Calculated properties

COSn2 (R-3m, no. 166); LDA; density of states N(E) averaged over approximately EF ± 0.2 eV: 0.381 states/eV per atom; average band velocity magnitude at EF: 6.180 10⁵ m/s
Al2GaInN4 (P-42m, no. 111); rev-vdW-DF2; average volume per atom: 12.1 Å³ per atom
ClHNi4 (P2/m, no. 10); revPBE; average volume per atom: 12.8 Å³ per atom
Cl3KNa2 (Immm, no. 71); r²SCAN (remark: without LO-TO splitting); ω_max(Γ): 222 cm⁻¹
CaHf2O6Sr (I-42m, no. 121); PET-MAD-S 1.6 (machine-learned potential); average volume per atom: 13.3 Å³ per atom
Ba2O6SnTi (Pmm2, no. 25), [001] axis strained uniaxially by +0.5%; rigid-ion Morse (force field) (remark: doubtful); average volume per atom: 13.5 Å³ per atom
Hf2IrSi8Ti5 (Pm, no. 6), biaxial ε∥ = +3.6%, (010) plane; PBE; calculated bandgap: 0.00 eV
In4Pt (Im-3m, no. 229); PBEsol (remark: without LO-TO splitting); ω_max(Γ): 199 cm⁻¹
K2NbO6Ta (P4mm, no. 99), biaxial ε∥ = +2%, (001) plane; PBEsol (remark: doubtful); me*: 0.42 m₀
Co5Pd (Amm2, no. 38), biaxial ε∥ = +1.5%, (001) plane; PBEsol; lattice constant a: 8.237 Å; lattice parameter b: 2.579 Å; lattice parameter c: 12.84 Å; density: 9.766 g/cc; average distance from each atom to its closest neighbor: 2.446 Å; minimum first-shell coordination distance d_min of Co: 2.385 Å
PtRu (P-6m2, no. 187), biaxial ε∥ = -1.5%, (11-20) plane; WC; density of states N(E) averaged over approximately EF ± 0.2 eV: 1.332 states/eV per atom; average band velocity magnitude at EF: 3.635 10⁵ m/s
Ba2NbO6Ru (P4/mmm, no. 123), biaxial ε∥ = +2%, (001) plane; PBE; relative change in the (001) interplanar spacing: -1.011 %
CsCl-type potassium bromide, P = 2 GPa; PET-MAD-S 1.6 (machine-learned potential); average volume per atom: 28.7 Å³ per atom; vs experiment: KBr (Fm-3m) at ambient pressure: volume 35.69 Å³/atom (diffraction)
ferroelectric lithium niobate, [1-100] axis strained uniaxially by -1%; HSE06@PBE; calculated bandgap: 5.52 eV; vs experiment: unstrained LiNbO3 (trigonal, R3c): band gap 4.2 eV (single crystal)
Ge3Si4Sn5 (P3m1, no. 156); PBEsol; enthalpy of formation: 0.13 eV per atom
CoNiGeSi (P21), +2% biaxial strain in the (001) plane; PBE; calculated bandgap: 0.00 eV
cesium iodide (Pm-3m, no. 221), at the lattice parameters of CsBr; PBE; average distance from each atom to its closest neighbor: 3.804 Å; mean bond length between the I site and its 8 nearest neighbours: 3.804 Å
Pt2Ru2GeSi3 (Pm); PBEsol; average volume per atom: 14.3 Å³ per atom
Al3As2Ga3N4 (Amm2, no. 38), at the lattice parameters of Al3Ga3N4P2; PBE+D3(BJ); density of states N(E) averaged over approximately EF ± 0.4 eV: 0.138 states/eV per atom
InN4Sc2Y (Pmm2, no. 25); GW (G0W0 from PBE); calculated direct band gap: 1.393 eV
K2BiPb3 (R-3m); PBEsol (remark: doubtful); density of states N(E) averaged over approximately EF ± 0.2 eV: 0.480 states/eV per atom
chromium(II,III) oxide (Fd-3m, no. 227), P = 8 GPa; PBEsol; total magnetic moment per atom: 0.29 μB per atom
Hf2GeSiSe2 (P-4m2); PET-OMat-S (machine-learned potential); lowest optical phonon frequency at Γ (imaginary shown as negative): 85.90 cm⁻¹
AlGaO3 (R3c, no. 161), [0001] axis strained uniaxially by +1%; GLLB-SC; me*: 0.38 m₀
Sr3V2TlO8 (Aem2); r²SCAN; total magnetic moment per atom: 0.02 μB per atom
CoRu2 (P-3m1, no. 164); PBEsol; enthalpy of formation: 0.19 eV per atom
HfNiSi (F-43m, no. 216), [001] axis strained uniaxially by +0.75%; RPBE; E_strain: 0.600 meV/atom; applied uniaxial stress (σ > 0 for tension): 1.525 GPa
AsI2Sr2Tl (P-6m2, no. 187); PBE; average volume per atom: 39.0 Å³ per atom
Li2MnO2 (P-3m1), +1.5% uniaxial strain along [0001]; PBEsol+U; average volume per atom: 9.4 Å³ per atom; vs experiment: unstrained Li2MnO2 (P-3m1): volume 9.38 Å³/atom (diffraction)
C5SnN8 (I-4); PBE (remark: doubtful: it includes the strain energy of another functional's geometry); enthalpy of formation: 0.60 eV per atom
MgPb2S3 (Pmn2_1, no. 31); PET-OMAD-S (machine-learned potential); lowest optical phonon frequency at Γ (imaginary shown as negative): 23.35 cm⁻¹
AlGa3P3Sb (Pmm2, no. 25); LDA (remark: doubtful); me*: 0.17 m₀